{"compound": "CoC4N2H4Cl2", "system": "Si_C in a sheet, 1 out of 8", "method": "r2SCAN meta-GGA", "remark": "doubtful: the run may have ended in a false, metastable or unconverged electronic or spin state", "ionisation energy [eV]": 5.2}
{"compound": "double perovskite OsYBa2O6", "method": "DFT (PBEsol)", "remark": "not the ground state", "E_form [eV atom⁻¹]": -2.6}
{"compound": "CrSiTe3", "space_group": "R-3", "method": "r2SCAN+D3(BJ)", "cell parameter a [Å]": 6.795, "unit-cell parameter c [Å]": 20.78, "density ρ [g/cm³]": 5.551, "average nearest-neighbour interatomic distance [Å]": 2.520, "average spacing between adjacent layers [Å]": 6.926, "experiment": "a = 6.76, c = 20.67 Å (rhombohedral layered, hexagonal setting, X-ray diffraction), density = 5.621 g/cm³ (hexagonal, calculated from X-ray cell)"}
{"compound": "ZnSn2O3", "space_group": "Pmn2_1", "system": "V_O^{×} (next to 2 Sn and 1 Zn), 24-atom cell, chemical potentials of the pure elements", "method": "r2SCAN meta-GGA", "remark": "doubtful: it includes the strain energy of another functional's geometry", "ΔE_f [eV]": 3.6}
{"compound": "TiIrAl2", "space_group": "I-4m2", "system": "(100) surface, 11.7 Å film", "method": "r2SCAN meta-GGA", "average nearest-neighbour interatomic distance [Å]": 2.618, "slab thickness between the outermost nuclei [Å]": 9.953, "shortest nearest-neighbor distance [Å]": 2.550}
{"compound": "BiSeI", "space_group": "P2_1/m", "system": "Sn_Bi, x_Sn = 25%", "method": "r2SCAN+D3(BJ)", "cell parameter a [Å]": 6.771, "lattice constant b [Å]": 4.195, "unit-cell parameter c [Å]": 7.470, "average distance from the dopant site to its 3 nearest neighbors [Å]": 2.772, "per-atom volume change ΔV/V_0 [%]": -2.041}
{"compound": "MoLu2O6", "space_group": "I-42m", "method": "WC", "conduction-band effective mass [m_e]": 2.33}
{"compound": "Tl2HfSe3", "space_group": "P21/m", "method": "r2SCAN+rVV10", "cell parameter a [Å]": 8.145, "lattice constant b [Å]": 3.884, "unit-cell parameter c [Å]": 10.62, "density ρ [g/cm³]": 8.217, "average nearest-neighbour interatomic distance [Å]": 2.783, "β (conventional cell) [deg]": 97.37}
{"compound": "delafossite AlAgO2", "space_group": "R-3m", "system": "As_O, 1 out of 14", "method": "r2SCAN meta-GGA", "cell parameter a [Å]": 2.908, "unit-cell parameter c [Å]": 19.27, "average distance from the dopant site to its 4 nearest neighbors [Å]": 2.441, "per-atom volume change ΔV/V_0 [%]": 6.819}
{"compound": "KAuSe", "space_group": "Cmcm", "system": "(010) surface, 16.3 Å film", "method": "DFT (PBEsol)", "CBM depth below vacuum [eV]": 2.6}
{"compound": "CaScAu4", "space_group": "P4/mmm", "system": "(101) surface, 13.3 Å film", "method": "HISS", "work function φ [eV]": 4.2}
{"compound": "ZnIn2TiO6", "space_group": "R3", "system": "neutral O vacancy (3-fold site), 40-atom cell", "method": "r2SCAN meta-GGA", "calculated max. energy gap near E_F [eV]": 1.811, "calculated HOMO-LUMO gap [eV]": 1.811}
{"compound": "Na4SnSe4", "space_group": "P-421c", "system": "(001) surface, 14.5 Å film", "method": "rVV10", "calculated minimum direct energy gap [eV]": 1.452}
{"compound": "Sn2CuSr", "system": "(001)-oriented slab, ca. 9 Å thick", "method": "DFT (PBEsol)", "N(E) within ~0.2 eV of E_F [states/eV per atom]": 0.493}
{"compound": "Al2In3P2As3", "space_group": "Imm2", "system": "As_i^{×}, 30-atom cell, chemical potentials of the pure elements", "method": "SevenNet-0 (machine-learned potential)", "ΔE_f [eV]": 1.8}
{"compound": "Ti5Ru4Cu", "space_group": "P4/m", "system": "neutral N interstitial, 30-atom cell, from the pure elements", "method": "DFT (PBEsol)", "ΔE_f [eV]": -1.4}